First-principles data

DFT-PBEsol gives IrO2 (Pa-3) (pressure: 5 GPa) a D(E) averaged from about 0.4 eV below to about 0.4 eV above EF of 0.603 states/eV per atom.
rVV10 gives GeBr4 (I-42m) (at 1.5 GPa) a calculated Eg^dir of 2.106 eV.
DFT (LDA) predicts that Hf3TiTa4Si4 (Amm2) has a D(E) averaged from about 0.4 eV below to about 0.4 eV above EF of 0.518 states/eV per atom.
DFT (LDA) predicts that Ti2Cu6B (Fm-3m) (remark: doubtful: it includes the strain energy of another functional's geometry) has a heat of formation of 0.13 eV/atom.
PET-OMat-S (machine-learned potential) gives Ni2Ge (P-62m) (+1% isotropic strain within the (0001) plane) a cell volume per atom of 12.0 Å3/atom.
r2SCAN-L gives Hg2Be2SeTe3 (P3m1) a cell volume per atom of 27.6 Å3/atom.
PBEsol+U+D3(BJ) gives Cu2GeO3 (Cc) a calculated VBM–CBM gap of 0.51 eV.
r2SCAN+D3(BJ) predicts that Hf3Br2Cl4 (P3m1) has a calculated VBM–CBM gap of 0.77 eV.
r2SCAN+D3(BJ) gives CO2 (Pbcn) (remark: doubtful: two programs disagree under rVV10) a cell volume per atom of 14.3 Å3/atom. Experimentally, CO2 (Pa-3) has a volume of 14.82 Å³/atom (150 K, diffraction).
MACE-MPA-0 (machine-learned potential) gives PtAg3Cu4 (Pmm2) (+0.5% isotropic strain within the (100) plane) an energy relative to the unstrained structure of 0.241 meV per atom and an avg. in-plane stress (+ = tension) of 0.509 GPa.
DFT-r2SCAN predicts that Ga4Bi2SeS (I-4m2) has a theoretical density of 7.312 g/cm3, an average nearest-neighbor distance ⟨dNN⟩ of 2.641 angstrom, a lattice parameter a of 5.734 angstrom, a c of 11.16 angstrom and a ⟨dNN⟩ (Ga site, 6-fold coordination) of 2.848 angstrom.
r2SCAN+D3(BJ) gives Hf2ZrSe4Te2 (Cm) (at 4 GPa) a distance from tellurium to the furthest atom in its first coordination sphere of 2.862 angstrom and a ΔV/V0 of -9.537 %.
DFT-PBEsol gives La3C2 (R-3m) (pressure: 5 GPa) a D(E) averaged from about 0.2 eV below to about 0.2 eV above EF of 0.644 states/eV per atom.
r2SCAN+D3(BJ) predicts that ZrS5 (Cmcm) has a heat of formation of -0.87 eV/atom.
DFT-PBEsol predicts that LaAuAg (I4mm) has a cell volume per atom of 22.9 Å3/atom.
DFT (LDA) gives BiSF (P63mc) a calculated Eg^dir of 1.827 eV.
CAM-B3LYP predicts that CdAuF5 (P-1) (-2.25% biaxial strain in the (001) plane) has a calculated VBM–CBM gap of 7.53 eV.
r2SCAN+D3(BJ) gives Ge2SSe3 (Cm) a calculated Eg^dir of 1.562 eV.
PET-OMat-S (machine-learned potential) gives GaAlB2As4 (P1) a modulus of rigidity (Hill average) of 54.87 GPa, a polycrystalline Young's modulus (Hill) of 135.8 GPa, a maximum phonon frequency at Γ (simulation cell) of 614.8 cm^-1, an energy relative to the Amm2 ordering of 16.44 meV per atom, a VRH Poisson's ratio of 0.237 and a Vickers hardness predicted by an empirical model of 8.285 GPa.
mBEEF predicts that ScNiZnAl (F-43m) has a heat of formation of -0.52 eV/atom.
DFT-r2SCAN gives Bi2SbS2 (C2/m) (+3% biaxial strain in the (001) plane) an energy relative to the unstrained structure of 7.655 meV per atom and an avg. in-plane stress (+ = tension) of 1.365 GPa.
DFT-r2SCAN predicts that YTiAu6 (Pmm2) has a heat of formation of -0.55 eV/atom.
rev-vdW-DF2 gives MgIn2SnO6 (P-3m1) (keeping the MgGa2SnO6 lattice) a lowest photon energy hν with α ≥ 10 μm⁻¹ of 2.685 eV, a reflectivity at 589 nm of 15.98 %, a refractive index at a wavelength of 589 nm of 2.291, an absorption index k at 589 nm of 0.277, a refractive index at a wavelength of 193 nm of 1.961 and an absorption index k at 193 nm of 0.659.
rev-vdW-DF2 predicts that AgSbSe2 (P4mm) has a theoretical density of 6.581 g/cm3, an average nearest-neighbor distance ⟨dNN⟩ of 2.646 angstrom, a lattice parameter a of 4.043 angstrom, a c of 5.984 angstrom and a mean first-shell distance at the Se site of 2.761 angstrom. Measurements on AgSbSe2 (halite, Fm-3m) find a density of 6.6 g/cm³.